DFT results

compound; space group; system; functional; result; measured
palladium hydride; Fm-3m, cubic; -; a learned potential, harmonic, on a structure that the potential relaxed and DFT didn't; "minimum optical mode frequency at Γ from a machine-learning force field (MLFF, imaginary modes negative) 233 cm⁻¹; maximum phonon frequency at Γ from a machine-learned interatomic potential (no NAC) 233 cm⁻¹; lowest phonon frequency at cell-doubling wavevectors from a machine-learning potential (negative if imaginary) 88 cm⁻¹; frequency of the most unstable phonon mode with a machine-learned interatomic potential (negative, or 0 if all modes are stable) 0 cm⁻¹; upper limit of the phonon spectrum predicted by an ML potential 697 cm⁻¹; average phonon frequency from a machine-learning interatomic potential 240 cm⁻¹"; -
Ba2LaI2Br5; P21/m, monoclinic; -; a learned potential, harmonic, on a structure that the potential relaxed and DFT didn't; "minimum optical mode frequency at Γ from a machine-learning force field (MLFF, imaginary modes negative) 26 cm⁻¹; maximum phonon frequency at Γ from a machine-learned interatomic potential (no NAC) 168 cm⁻¹; lowest phonon frequency at cell-doubling wavevectors from a machine-learning potential (negative if imaginary) 14 cm⁻¹; frequency of the most unstable phonon mode with a machine-learned interatomic potential (negative, or 0 if all modes are stable) 0 cm⁻¹; upper limit of the phonon spectrum predicted by an ML potential 174 cm⁻¹; average phonon frequency from a machine-learning interatomic potential 92 cm⁻¹"; -
GeIr2Se3; P21; element: Ge; a learned potential, harmonic, on a structure that the potential relaxed and DFT didn't; "minimum optical mode frequency at Γ from a machine-learning force field (MLFF, imaginary modes negative) 112 cm⁻¹; maximum phonon frequency at Γ from a machine-learned interatomic potential (no NAC) 279 cm⁻¹; lowest phonon frequency at cell-doubling wavevectors from a machine-learning potential (negative if imaginary) 72 cm⁻¹; frequency of the most unstable phonon mode with a machine-learned interatomic potential (negative, or 0 if all modes are stable) 0 cm⁻¹; upper limit of the phonon spectrum predicted by an ML potential 284 cm⁻¹; average phonon frequency from a machine-learning interatomic potential 196 cm⁻¹"; -
orthorhombic ZnGeN2; Pna21; element: Ge; a learned potential, harmonic, on a structure that the potential relaxed and DFT didn't; "minimum optical mode frequency at Γ from a machine-learning force field (MLFF, imaginary modes negative) 135 cm⁻¹; maximum phonon frequency at Γ from a machine-learned interatomic potential (no NAC) 809 cm⁻¹; lowest phonon frequency at cell-doubling wavevectors from a machine-learning potential (negative if imaginary) 100 cm⁻¹; frequency of the most unstable phonon mode with a machine-learned interatomic potential (negative, or 0 if all modes are stable) 0 cm⁻¹; upper limit of the phonon spectrum predicted by an ML potential 874 cm⁻¹; average phonon frequency from a machine-learning interatomic potential 427 cm⁻¹"; highest zone-centre phonon = 785.9 cm⁻¹ (single crystal, polarized micro-Raman)
LiCa4B3O9; P1; -; a learned potential, harmonic, on a structure that the potential relaxed and DFT didn't; "minimum optical mode frequency at Γ from a machine-learning force field (MLFF, imaginary modes negative) 109 cm⁻¹; maximum phonon frequency at Γ from a machine-learned interatomic potential (no NAC) 1322 cm⁻¹; lowest phonon frequency at cell-doubling wavevectors from a machine-learning potential (negative if imaginary) 58 cm⁻¹; frequency of the most unstable phonon mode with a machine-learned interatomic potential (negative, or 0 if all modes are stable) 0 cm⁻¹; upper limit of the phonon spectrum predicted by an ML potential 1415 cm⁻¹; average phonon frequency from a machine-learning interatomic potential 483 cm⁻¹"; -
ZrRh6SiB3; P-6m2, hexagonal; -; a learned potential, harmonic, on a structure that the potential relaxed and DFT didn't; "minimum optical mode frequency at Γ from a machine-learning force field (MLFF, imaginary modes negative) 42 cm⁻¹; maximum phonon frequency at Γ from a machine-learned interatomic potential (no NAC) 454 cm⁻¹; lowest phonon frequency at cell-doubling wavevectors from a machine-learning potential (negative if imaginary) -41 cm⁻¹; frequency of the most unstable phonon mode with a machine-learned interatomic potential (negative, or 0 if all modes are stable) -41 cm⁻¹; upper limit of the phonon spectrum predicted by an ML potential 475 cm⁻¹"; -
sodium hexafluoroaluminate; Ia-3d, cubic; -; a learned potential, harmonic, on a structure that the potential relaxed and DFT didn't; "minimum optical mode frequency at Γ from a machine-learning force field (MLFF, imaginary modes negative) -86 cm⁻¹; maximum phonon frequency at Γ from a machine-learned interatomic potential (no NAC) 667 cm⁻¹; lowest phonon frequency at cell-doubling wavevectors from a machine-learning potential (negative if imaginary) -90 cm⁻¹; frequency of the most unstable phonon mode with a machine-learned interatomic potential (negative, or 0 if all modes are stable) -90 cm⁻¹; upper limit of the phonon spectrum predicted by an ML potential 670 cm⁻¹"; Na3AlF6 (P21/c): highest zone-centre phonon = 608 cm⁻¹ (powder, 295 K, ATR infrared)
Zr2SiTe2; I4/mmm, tetragonal; -; PET-MAD, harmonic (on a structure that the potential relaxed and DFT didn't); "minimum optical mode frequency at Γ from a machine-learning force field (MLFF, imaginary modes negative) -67 cm⁻¹; maximum phonon frequency at Γ from a machine-learned interatomic potential (no NAC) 235 cm⁻¹; lowest phonon frequency at cell-doubling wavevectors from a machine-learning potential (negative if imaginary) -69 cm⁻¹; frequency of the most unstable phonon mode with a machine-learned interatomic potential (negative, or 0 if all modes are stable) -69 cm⁻¹; upper limit of the phonon spectrum predicted by an ML potential 235 cm⁻¹"; -
Nb4BAs3; R3m, rhombohedral; -; PET-MAD, harmonic, on a structure that the potential relaxed and DFT didn't; "minimum optical mode frequency at Γ from a machine-learning force field (MLFF, imaginary modes negative) 107 cm⁻¹; maximum phonon frequency at Γ from a machine-learned interatomic potential (no NAC) 599 cm⁻¹; lowest phonon frequency at cell-doubling wavevectors from a machine-learning potential (negative if imaginary) 57 cm⁻¹; frequency of the most unstable phonon mode with a machine-learned interatomic potential (negative, or 0 if all modes are stable) 0 cm⁻¹; upper limit of the phonon spectrum predicted by an ML potential 622 cm⁻¹; average phonon frequency from a machine-learning interatomic potential 243 cm⁻¹"; -
SrPd2As2; P4/mmm, tetragonal; -; PET-MAD, harmonic (on a structure that the potential relaxed and DFT didn't); "minimum optical mode frequency at Γ from a machine-learning force field (MLFF, imaginary modes negative) 86 cm⁻¹; maximum phonon frequency at Γ from a machine-learned interatomic potential (no NAC) 206 cm⁻¹; lowest phonon frequency at cell-doubling wavevectors from a machine-learning potential (negative if imaginary) 42 cm⁻¹; frequency of the most unstable phonon mode with a machine-learned interatomic potential (negative, or 0 if all modes are stable) 0 cm⁻¹; upper limit of the phonon spectrum predicted by an ML potential 211 cm⁻¹; average phonon frequency from a machine-learning interatomic potential 117 cm⁻¹"; -
Zr2Rh; P6222, hexagonal; -; a learned potential, harmonic, on a structure that the potential relaxed and DFT didn't; "minimum optical mode frequency at Γ from a machine-learning force field (MLFF, imaginary modes negative) 32 cm⁻¹; maximum phonon frequency at Γ from a machine-learned interatomic potential (no NAC) 231 cm⁻¹; lowest phonon frequency at cell-doubling wavevectors from a machine-learning potential (negative if imaginary) 14 cm⁻¹; frequency of the most unstable phonon mode with a machine-learned interatomic potential (negative, or 0 if all modes are stable) 0 cm⁻¹; upper limit of the phonon spectrum predicted by an ML potential 232 cm⁻¹; average phonon frequency from a machine-learning interatomic potential 125 cm⁻¹"; -
SrCaHg; Pnma, orthorhombic; element: Sr; a learned potential, harmonic, on a structure that the potential relaxed and DFT didn't; "minimum optical mode frequency at Γ from a machine-learning force field (MLFF, imaginary modes negative) 35 cm⁻¹; maximum phonon frequency at Γ from a machine-learned interatomic potential (no NAC) 172 cm⁻¹; lowest phonon frequency at cell-doubling wavevectors from a machine-learning potential (negative if imaginary) 21 cm⁻¹; frequency of the most unstable phonon mode with a machine-learned interatomic potential (negative, or 0 if all modes are stable) 0 cm⁻¹; upper limit of the phonon spectrum predicted by an ML potential 173 cm⁻¹; average phonon frequency from a machine-learning interatomic potential 90 cm⁻¹"; -
GdTi3H8; Pm-3m, cubic; element: H; a learned potential, harmonic, on a structure that the potential relaxed and DFT didn't; "minimum optical mode frequency at Γ from a machine-learning force field (MLFF, imaginary modes negative) 166 cm⁻¹; maximum phonon frequency at Γ from a machine-learned interatomic potential (no NAC) 1295 cm⁻¹; lowest phonon frequency at cell-doubling wavevectors from a machine-learning potential (negative if imaginary) 100 cm⁻¹; frequency of the most unstable phonon mode with a machine-learned interatomic potential (negative, or 0 if all modes are stable) 0 cm⁻¹; upper limit of the phonon spectrum predicted by an ML potential 1310 cm⁻¹; average phonon frequency from a machine-learning interatomic potential 857 cm⁻¹"; -
RbNaSiO3; P21, monoclinic; -; a learned potential, harmonic, on a structure that the potential relaxed and DFT didn't; "minimum optical mode frequency at Γ from a machine-learning force field (MLFF, imaginary modes negative) 39 cm⁻¹; maximum phonon frequency at Γ from a machine-learned interatomic potential (no NAC) 1109 cm⁻¹; lowest phonon frequency at cell-doubling wavevectors from a machine-learning potential (negative if imaginary) 22 cm⁻¹; upper limit of the phonon spectrum predicted by an ML potential 1114 cm⁻¹; average phonon frequency from a machine-learning interatomic potential 381 cm⁻¹; upper edge divided by lower edge of the lowest-frequency gap in the phonon spectrum computed with a machine-learning force field (1 without a gap) 1.05"; -
BaTlPbH; P3m1; element: Ba; PET-OMAD, harmonic, on a structure that the potential relaxed and DFT didn't; "minimum optical mode frequency at Γ from a machine-learning force field (MLFF, imaginary modes negative) 70 cm⁻¹; maximum phonon frequency at Γ from a machine-learned interatomic potential (no NAC) 759 cm⁻¹; lowest phonon frequency at cell-doubling wavevectors from a machine-learning potential (negative if imaginary) 11 cm⁻¹; frequency of the most unstable phonon mode with a machine-learned interatomic potential (negative, or 0 if all modes are stable) 0 cm⁻¹; upper limit of the phonon spectrum predicted by an ML potential 900 cm⁻¹; average phonon frequency from a machine-learning interatomic potential 207 cm⁻¹"; -
CsClF; I4/mmm, tetragonal; -; a learned potential, harmonic, on a structure that the potential relaxed and DFT didn't; "minimum optical mode frequency at Γ from a machine-learning force field (MLFF, imaginary modes negative) 36 cm⁻¹; maximum phonon frequency at Γ from a machine-learned interatomic potential (no NAC) 481 cm⁻¹; lowest phonon frequency at cell-doubling wavevectors from a machine-learning potential (negative if imaginary) 15 cm⁻¹; frequency of the most unstable phonon mode with a machine-learned interatomic potential (negative, or 0 if all modes are stable) 0 cm⁻¹; upper limit of the phonon spectrum predicted by an ML potential 482 cm⁻¹; average phonon frequency from a machine-learning interatomic potential 137 cm⁻¹"; -
YNi2Pt3; P6/mmm, hexagonal; element: Y; a learned potential, harmonic, on a structure that the potential relaxed and DFT didn't; "minimum optical mode frequency at Γ from a machine-learning force field (MLFF, imaginary modes negative) -15 cm⁻¹; maximum phonon frequency at Γ from a machine-learned interatomic potential (no NAC) 310 cm⁻¹; lowest phonon frequency at cell-doubling wavevectors from a machine-learning potential (negative if imaginary) -31 cm⁻¹; frequency of the most unstable phonon mode with a machine-learned interatomic potential (negative, or 0 if all modes are stable) -31 cm⁻¹; upper limit of the phonon spectrum predicted by an ML potential 325 cm⁻¹"; -
HfCu; Pm-3m, cubic; -; a learned potential, harmonic, on a structure that the potential relaxed and DFT didn't; "minimum optical mode frequency at Γ from a machine-learning force field (MLFF, imaginary modes negative) 154 cm⁻¹; maximum phonon frequency at Γ from a machine-learned interatomic potential (no NAC) 154 cm⁻¹; lowest phonon frequency at cell-doubling wavevectors from a machine-learning potential (negative if imaginary) -25 cm⁻¹; frequency of the most unstable phonon mode with a machine-learned interatomic potential (negative, or 0 if all modes are stable) -25 cm⁻¹; upper limit of the phonon spectrum predicted by an ML potential 162 cm⁻¹"; -
lithium tetrahydroberyllate; Pc, monoclinic; -; a learned potential, harmonic, on a structure that the potential relaxed and DFT didn't; "minimum optical mode frequency at Γ from a machine-learning force field (MLFF, imaginary modes negative) 158 cm⁻¹; maximum phonon frequency at Γ from a machine-learned interatomic potential (no NAC) 1757 cm⁻¹; lowest phonon frequency at cell-doubling wavevectors from a machine-learning potential (negative if imaginary) 64 cm⁻¹; frequency of the most unstable phonon mode with a machine-learned interatomic potential (negative, or 0 if all modes are stable) 0 cm⁻¹; upper limit of the phonon spectrum predicted by an ML potential 1829 cm⁻¹; average phonon frequency from a machine-learning interatomic potential 791 cm⁻¹"; -
BaSr2GaS4Cl; I4/mcm, tetragonal; -; a learned potential, harmonic, on a structure that the potential relaxed and DFT didn't; "minimum optical mode frequency at Γ from a machine-learning force field (MLFF, imaginary modes negative) 69 cm⁻¹; maximum phonon frequency at Γ from a machine-learned interatomic potential (no NAC) 391 cm⁻¹; lowest phonon frequency at cell-doubling wavevectors from a machine-learning potential (negative if imaginary) 55 cm⁻¹; frequency of the most unstable phonon mode with a machine-learned interatomic potential (negative, or 0 if all modes are stable) 0 cm⁻¹; upper limit of the phonon spectrum predicted by an ML potential 422 cm⁻¹; average phonon frequency from a machine-learning interatomic potential 172 cm⁻¹"; -
Y2Ni2I; P63/mmc, hexagonal; -; a learned potential, harmonic, on a structure that the potential relaxed and DFT didn't; "minimum optical mode frequency at Γ from a machine-learning force field (MLFF, imaginary modes negative) 34 cm⁻¹; maximum phonon frequency at Γ from a machine-learned interatomic potential (no NAC) 266 cm⁻¹; lowest phonon frequency at cell-doubling wavevectors from a machine-learning potential (negative if imaginary) 18 cm⁻¹; frequency of the most unstable phonon mode with a machine-learned interatomic potential (negative, or 0 if all modes are stable) 0 cm⁻¹; upper limit of the phonon spectrum predicted by an ML potential 278 cm⁻¹; average phonon frequency from a machine-learning interatomic potential 126 cm⁻¹"; -
KCoTe2; P-3m1, trigonal; element: Te; a learned potential, harmonic, on a structure that the potential relaxed and DFT didn't; "minimum optical mode frequency at Γ from a machine-learning force field (MLFF, imaginary modes negative) 98 cm⁻¹; maximum phonon frequency at Γ from a machine-learned interatomic potential (no NAC) 236 cm⁻¹; lowest phonon frequency at cell-doubling wavevectors from a machine-learning potential (negative if imaginary) 33 cm⁻¹; frequency of the most unstable phonon mode with a machine-learned interatomic potential (negative, or 0 if all modes are stable) 0 cm⁻¹; upper limit of the phonon spectrum predicted by an ML potential 242 cm⁻¹; average phonon frequency from a machine-learning interatomic potential 142 cm⁻¹"; -
CsSrP; P4/nmm; element: Cs; PET-MAD, harmonic (on a structure that the potential relaxed and DFT didn't); "minimum optical mode frequency at Γ from a machine-learning force field (MLFF, imaginary modes negative) 37 cm⁻¹; maximum phonon frequency at Γ from a machine-learned interatomic potential (no NAC) 199 cm⁻¹; lowest phonon frequency at cell-doubling wavevectors from a machine-learning potential (negative if imaginary) 7 cm⁻¹; frequency of the most unstable phonon mode with a machine-learned interatomic potential (negative, or 0 if all modes are stable) 0 cm⁻¹; upper limit of the phonon spectrum predicted by an ML potential 246 cm⁻¹; average phonon frequency from a machine-learning interatomic potential 113 cm⁻¹"; -
NaInSiTe4; I-4, tetragonal; element: In; PET-OMAD, harmonic (on a structure that the potential relaxed and DFT didn't); "minimum optical mode frequency at Γ from a machine-learning force field (MLFF, imaginary modes negative) 39 cm⁻¹; maximum phonon frequency at Γ from a machine-learned interatomic potential (no NAC) 349 cm⁻¹; lowest phonon frequency at cell-doubling wavevectors from a machine-learning potential (negative if imaginary) 7 cm⁻¹; frequency of the most unstable phonon mode with a machine-learned interatomic potential (negative, or 0 if all modes are stable) -10 cm⁻¹; upper limit of the phonon spectrum predicted by an ML potential 364 cm⁻¹"; -